Calculated properties

compound & symmetry & theory & E_form [eV per atom] & experiment \\
\hline
MgHgSe₂ & P4̄m2, No. 115 & r2SCAN+rVV10 & -0.8 & - \\
Ba₃Zr₂O₇ & I4/mmm, No. 139 & r2SCAN+rVV10 & -3.5 & - \\
Sr₃Nb₂O₈ & R3̄m, No. 166 & HSE06 hybrid DFT & -3.0 & - \\
DyFe₂Al & P3̄m1, No. 164 & r2SCAN meta-GGA & -0.2 & - \\
Pd7InAs2 & I4/mmm & r2SCAN meta-GGA & -0.5 & - \\
BaRuB & P4/nmm, No. 129 & vdW-DF3-opt2 & -0.2 & - \\
LaPdHg & P6̄2m, No. 189 & r2SCAN meta-GGA & -0.8 & - \\
RbIn₂As₂ & P6₃/mmc, No. 194 & r2SCAN+rVV10 & -0.4 & - \\
VCrAs2 & Pmc21 & r2SCAN meta-GGA & -0.5 & - \\
Zr₂PdSb₃ & P4̄m2, No. 115 & r2SCAN+rVV10 & -0.7 & - \\
Li3Sc5S8 & R-3m & r2SCAN meta-GGA & -2.1 & - \\
Bi₈Se₃ & R3̄m, No. 166 & optB86b-vdW & -0.2 & - \\
Mg₃PtCu₂ & P3̄m1, No. 164 & r2SCAN meta-GGA & -0.4 & - \\
Ba₂VO₄ & I4/mmm, No. 139 & r2SCAN meta-GGA & -3.0 & - \\
Ca₄Ni₃In₁₆ & P4/mmm, No. 123 & r2SCAN meta-GGA & -0.4 & - \\
Ba₂CdAsP & Cmc2₁, No. 36 & HSEsol & -1.1 & - \\
Zn₂HfO₄ & C2/m, No. 12 & HSE06 hybrid DFT & -2.4 & - \\
Mg6SiO8 & Fm-3m & DFT (PBEsol) & -2.8 & - \\
SrAuIn3 & I4mm & r2SCAN meta-GGA & -0.6 & - \\
Co2MnGe & Fm-3m & r2SCAN meta-GGA & -0.3 & formation enthalpy = -126.4 kJ/mol (powder, 298 K, high-temperature direct synthesis calorimetry) \\
ErCr₄Al₈ & I4/mmm, No. 139 & r2SCAN meta-GGA & -0.3 & - \\
M'-type TbTaO₄ & - & HSE06 hybrid DFT & -3.4 & - \\
MnAl₂Si & P6₃/mmc, No. 194 & r2SCAN meta-GGA & -0.2 & - \\
TiMo₅ & C2/m, No. 12 & r2SCAN+D4 & -0.1 & - \\